Simulation summary

Experiment gives AgInS2 (R-3m) a volume of 19.76 Å³/atom (diffraction). Within PBE, tetragonal AgInS2 (P42/m, #84) is found to have a cell volume per atom of 36.9 A^3/atom.